Calculated properties

At the r²SCAN+rVV10 level, Cs2CuBr7 (I4/mmm) shows a distance to the next valence band of 0.00 eV.
At the r²SCAN+U+rVV10 level, Cs2NaVBr6 (Fm-3m) shows a volume of 31.7 Å³ per atom.
According to r²SCAN+rVV10 shifted to the HSE06 gap, C10H12N2O3S (P-1) has a calculated onset above band gap of 0.03 eV, an onset of direct absorption at 10 per μm of 2.93 eV, a direct absorption at 589 nm of 0.00 per μm and an efficiency of an ideal solar cell 0.5 μm thick by direct absorption of 6.0 %.
According to r²SCAN+rVV10, ZrAtBr3 (Cc) has an electrons per atom (filled shells, Zr 4d) of 2.6, an electrons per atom (filled shells, At 6p) of 5.1, a band centre from the valence band top (filled shells, At 6p) of -1.02 eV, an electrons per atom (filled shells, Br 4p) of 5.3 and a band centre from the valence band top (filled shells, Br 4p) of -2.63 eV.
At the DFT-r2SCAN level, SrRh2Al3 (Cmcm) shows a permittivity at 633 nm (ε1) of -7.4 and a permittivity at 633 nm (ε2) of 12.
At the DFT-r2SCAN level, LaMgPt4Ga2 (R-3m) shows a field gradient Vzz (La) of -10.4 ×10²¹ V/m², a field gradient's asymmetry (La) of 0.00, a quadrupole coupling size (La) of 51.8 MHz, a highest NQR line (La) of 11.1 MHz, a field gradient Vzz (Mg) of 0.20 ×10²¹ V/m² and a field gradient's asymmetry (Mg) of 0.00.
At the DFT-r2SCAN level, ZrSnTe (I4/mmm) shows a plasma frequency of 3.64 eV, a rms Fermi velocity of 4.55 ×10⁵ m/s, a resistivity times mean free path of 22.1 ×10⁻¹⁶ Ω m², a lowest plasma frequency of 1.60 eV, a highest plasma frequency of 4.32 eV and a resistivity times mean free path along best axis of 17.4 ×10⁻¹⁶ Ω m².
According to r²SCAN+rVV10, LaAu2Bi (P63/mmc) has an electrons per atom (filled shells, Bi 6s) of 1.8, a band centre from the Fermi level (filled shells, Bi 6s) of -10.97 eV, an electrons per atom (filled shells, Bi 6p) of 3.6 and a band centre from the Fermi level (filled shells, Bi 6p) of -2.86 eV.
At the r²SCAN+rVV10 shifted to the HSE06 gap level, C14H9ClN2O2 (P2_1) shows a refractive index at long wavelengths of 1.86, an electronic permittivity of 3.47, a refractive index at 589 nm of 1.94, a birefringence at long wavelengths of 0.113, a birefringence at 589 nm of 0.122 and a Abbe number of 15.
According to r²SCAN+rVV10, C7H7NO2 (P2_1) has a distance to the next valence band of 0.01 eV.
According to DFT-r2SCAN, HfPd2Bi (P4/mmm) has a mean Bader basin volume (Hf) of 13.5 Å³, a mean Bader basin volume (Pd) of 20.2 Å³ and a mean Bader basin volume (Bi) of 24.6 Å³.
At the r²SCAN+U level, Ca2V3O8 (C2/m) shows an electron mass (at 9° from c) of 1.6 m_e, an electron mass (along b) of 2.2 m_e and an electron mass (at 9° from the normal to the bc plane) of 5.4 m_e.
According to r²SCAN+U, Li2VO(P2O7) (P2_1/c) has a nearest neighbours (P–O) of 1.51 Å, a nearest neighbours (V–O) of 1.61 Å and a nearest neighbours (Li–O) of 2.01 Å.
According to DFT-r2SCAN, Sc2CoAu (P4/mmm) has a mean Bader basin volume (Sc) of 11.0 Å³, a mean Bader basin volume (Co) of 21.4 Å³ and a mean Bader basin volume (Au) of 26.7 Å³.
According to r²SCAN+rVV10, beta-diarsenic tritelluride has an electron mass (in the ab plane) of 0.070 m_e and an electron mass (along c) of 0.13 m_e. When As2Te3 (C2/m) is measured, the electron mass is 0.36 m_e (300 K).
At the DFT-r2SCAN level, CsPb2GaF8 (P-1) shows an electron mass (at 4° from b) of 0.44 m_e, an electron mass (at 11° from the normal to the bc plane) of 0.70 m_e and an electron mass (at 11° from the normal to the ab plane) of 1.6 m_e.
According to DFT-r2SCAN, TbNiGe (Pnma) has a field gradient Vzz (Ni) of 3.07 ×10²¹ V/m², a field gradient's asymmetry (Ni) of 0.82, a quadrupole coupling size (Ni) of 12.0 MHz, a highest NQR line (Ni) of 6.66 MHz, a field gradient Vzz (Ge) of 6.41 ×10²¹ V/m² and a field gradient's asymmetry (Ge) of 0.25.
According to GW (G₀W₀@r²SCAN), InGa3N4 (Cm) has a calculated band gap of 2.31 eV. In experiments on In0.25Ga0.75N (alloy, wurtzite, P63mc), the band gap is 2.71 eV (film, spectroscopic ellipsometry).
At the r²SCAN+rVV10 level, Cs2ThSe3 (C2/m) shows a hole mass (at 17° from a) of 0.93 m_e, a hole mass (along b) of 1.6 m_e and a hole mass (at 17° from the normal to the ab plane) of 5.0 m_e.
According to DFT-r2SCAN, PuPd2Au4 (I4/mmm) has a net moment of 0.00 μB per atom.
At the DFT-r2SCAN level, YRu2Al10 (Cmcm) shows an absorption of a small sphere in water (400 to 700 nm) of 9.8 μm²/μm³ and an absorption of a small sphere in water (700 to 1350 nm) of 3.4 μm²/μm³.
According to r²SCAN+rVV10, Cs2IrCl5F (I4mm) has a magnetisation of 0.046 T.
According to DFT-r2SCAN, Y3Pd5Ga6 (Pmmn) has an electrons per atom (filled shells, Ga 4p) of 2.2 and a band centre from the Fermi level (filled shells, Ga 4p) of -3.05 eV.
At the DFT-r2SCAN level, YTi3Bi4 (Fmmm) shows a mean Bader charge (Y) of 1.58 e, a mean Bader charge (Ti) of 0.91 e and a mean Bader charge (Bi) of -1.07 e.